Computed values

A nanosheet of YSnSbS4 (on the lattice of ScSnSbS4) was studied in HSEsol (remark: doubtful), where its E_vac − E_VBM equals 5.7 eV.
Within LDA, Ti2CS2 in I4/mmm, No. 139 (+1% biaxial strain in the (001) plane, other dimensions held) (remark: doubtful) is found to have a mean density of states in a window of roughly ±0.2 eV centred on EF of 0.296 states/eV per atom.
TiMoS3Te in P3m1 was studied in PBE+D3(BJ), where its net spin moment equals 0.0 μB/atom.
CeS (cerium monosulfide) in Fm-3m, No. 225 was studied in SevenNet-l3i5 (machine-learned potential), where its V/N equals 23 A^3/atom. Measurements on it find a volume of 24.11 Å³/atom (diffraction).
Within PET-OMat-S (machine-learned potential), BaFe2P2 in I4/mmm, No. 139 (-1% biaxial strain in the (100) plane) is found to have a strain energy Es of 1.985 meV per atom and a mean in-plane stress (negative in compression) of -1.869 GPa.
rock-salt potassium fluoride was studied in r2SCAN, where its V/N equals 19 A^3/atom. In experiments on it, the volume is 19.11 Å³/atom (diffraction).
Within MACE-MPA-0 (machine-learned potential), a nanosheet of Bi4Sb2Te9 is found to have a heat of formation of -0.2 eV per atom.
Fe3Sn in P63/mmc (spins ferromagnetic) was studied in WC, where its net spin moment equals 1.6 μB/atom. When Fe3Sn (P63/mmc) is measured, the net moment is 1.7 μB/atom (at 2 K, by SQUID magnetometry, on a single crystal).